{"compound": "hexagonal Fe2Ni7", "space_group": "P-62m", "method": "r²SCAN", "density of electronic states g(E) within roughly 0.2 eV on either side of the Fermi level [states/eV per atom]": 0.808, "spin polarization around the Fermi energy [%]": -65.53, "maximum site-projected spin moment [Bohr magnetons]": 2.974}
{"compound": "orthorhombic CTe2", "space_group": "Pbcn", "system": "-1.2% biaxial strain in the (001) plane", "method": "HSE06+D3", "remark": "doubtful", "conduction-band effective mass [m₀]": 0.70}
{"compound": "monoclinic Ca5B3O9F", "space_group": "Cm", "system": "+6.75% shear strain between [100] and [010]", "method": "MS1", "median optical transition energy [eV]": 11.14}
{"compound": "TaW4", "space_group": "I4/m", "method": "HSE", "compression modulus [GPa]": 304}
{"compound": "tetragonal CdZnGeSe4", "space_group": "I-4", "system": "-4.5% biaxial strain in the (001) plane", "method": "r2SCAN0", "calculated bandgap [eV]": 2.68}
{"compound": "orthorhombic V6WFe", "space_group": "Amm2", "method": "GGA-PBEsol", "compression modulus [GPa]": 226}
{"compound": "monoclinic KH2PO3Se", "space_group": "Cm", "system": "+2.4% shear strain between [100] and [010]", "method": "r²SCAN", "average distance from each atom to its closest neighbor [Å]": 1.519, "min. P–1NN distance [Å]": 1.527, "largest P–ligand distance in the first coordination shell [Å]": 1.584}
{"compound": "rhombohedral Ga5N2P2Sb", "space_group": "R3m", "method": "GGA-PBEsol", "volume per atom [Å3/atom]": 17.9}
{"compound": "orthorhombic TiTaGe2Si2", "space_group": "F222", "method": "optB88-vdW", "calculated bandgap [eV]": 0.00}
{"compound": "cubic Li3GaN2", "space_group": "Ia-3", "system": "-3% biaxial strain in the (110) plane, other dimensions held", "method": "r2SCAN+D3(BJ)", "hole effective mass mh* harmonically averaged over directions [m₀]": 0.747}
{"compound": "Hf2V6SiGe3", "space_group": "C2", "method": "r2SCAN+rVV10", "remark": "doubtful: it includes the strain energy of another functional's geometry", "formation energy [eV/atom]": -0.33}
{"compound": "rhombohedral V2Mn3Co", "space_group": "R-3m", "method": "r²SCAN", "volumetric mass density [g cm⁻³]": 7.876, "average distance from each atom to its closest neighbor [Å]": 2.404, "lattice parameter along the a axis [Å]": 4.511, "c lattice constant [Å]": 11.69, "⟨d⟩ from the V site to its 16 NNs [Å]": 2.727}
{"compound": "scheelite-type LuVO4", "space_group": "I4_1/a", "system": "+0.8% uniaxial strain along [100]", "method": "GGA-PBEsol", "volume per atom [Å3/atom]": 11.3, "lab value": "unstrained LuVO4 (I41/amd): volume = 12.80 Å³/atom (298 K, diffraction)"}
{"compound": "RbCaSbI6", "space_group": "P312", "method": "PET-MAD-S 1.6 (machine-learned potential)", "shear modulus (VRH average) [GPa]": 2.73, "Hill-averaged Young's modulus [GPa]": 7.29, "second-order elastic constant C11 [GPa]": 17.81, "second-order elastic constant C12 [GPa]": 9.79, "second-order elastic constant C13 [GPa]": 6.86, "second-order elastic constant C33 [GPa]": 5.46}
{"compound": "cubic MgPtNiIn", "space_group": "F-43m", "system": "at 6 GPa", "method": "TM", "volume per atom [Å3/atom]": 14.8}
{"compound": "Mn2GeSe4", "space_group": "I-42m", "method": "GGA-PBEsol", "maximum site-projected spin moment [Bohr magnetons]": 3.883, "E_MCA (positive: easy axis, negative: easy plane) [meV/atom]": -0.107, "K_MCA (> 0 for an easy axis) [MJ/m³]": -0.717, "atomic orbital magnetic moment (most magnetic element) [Bohr magnetons]": 0.016}